First-principles data

Crystal; Space group; Functional; E_form [eV atom⁻¹]; measured
Nb5Pt intermetallic; Cmmm; r²SCAN; -0.27; -
YSnSe; I4/mmm; r²SCAN+rVV10; -1.41; -
PSTi; Immm; r²SCAN; -1.19; -
lithium cerium telluride (Li3CeTe3); R-3; r²SCAN+rVV10; -1.35; -
N2PoU2; I4/mmm; r²SCAN; -1.56; -
rubidium potassium protactinium fluoride (RbK2PaF8); I-4m2; r²SCAN; -3.65; -
FeO6SrTe2; C2/c; r²SCAN+U; -1.64; -
Sc2ZrAg intermetallic; P4/mmm; r²SCAN; -0.12; -
bismuth copper rhodium oxide (Bi2CuRhO6); P21/c; r²SCAN+U; -1.10; -
K3Li2PtF9; P-3m1; r²SCAN; -2.64; -
YZnGa intermetallic; Immm; r²SCAN; -0.64; -
CNbPV; P63mc; r²SCAN; -0.81; -
scheelite-type rubidium perrhenate; -; r²SCAN; -2.05; formation enthalpy -1.914 eV per atom
Ba2Mg3In4Al intermetallic; P-4m2; r²SCAN; -0.38; -
AuI (gold(I) iodide); Cmme; r²SCAN+rVV10; -0.03; AuI (P42/ncm): formation enthalpy 0.84 kJ/mol (298 K)
AgNiInF6; P-31c; r²SCAN+U; -2.25; -
NiRhPt2 intermetallic; P4/mmm; r²SCAN; -0.07; -
barium copper neptunium selenide (Ba2Cu2NpSe5); C2/m; r²SCAN+rVV10; -1.58; -
rubidium plutonium fluoride (RbPu3F10); Fm-3m; r²SCAN; -3.97; -
Li6O6Se; R-3; r²SCAN; -1.78; -
NdCu4Ag intermetallic; F-43m; r²SCAN; -0.18; -
AsPPb2Rb2; P3m1; r²SCAN+rVV10; -0.41; -
tin molybdenum telluride (SnMo6Te6); C2/m; r²SCAN+rVV10; -0.23; -
La2SiO4Te; Pbcm; r²SCAN; -3.24; -
Fe3Ni intermetallic; Pm-3n; r²SCAN; -0.03; -
NaClO4·2H2O; P-1; r²SCAN+rVV10; -0.88; -
potassium neptunium oxide (K2Np2O7); Imma; r²SCAN+U; -2.82; K2Np2O7 (phase not stated): formation enthalpy -2932 kJ/mol (298.15 K)
FePd12Sn3 intermetallic; P4/mmm; r²SCAN; -0.40; -
CuUO4 (copper uranate); P21/c; r²SCAN+U; -2.50; -
C2MnO6Sr; R-3; r²SCAN+U; -2.18; -
TiFe7; Im-3m; r²SCAN; -0.06; -
thallium lanthanum neptunium sulfide (Tl3LaNp2S6); C2/m; r²SCAN+rVV10; -1.57; -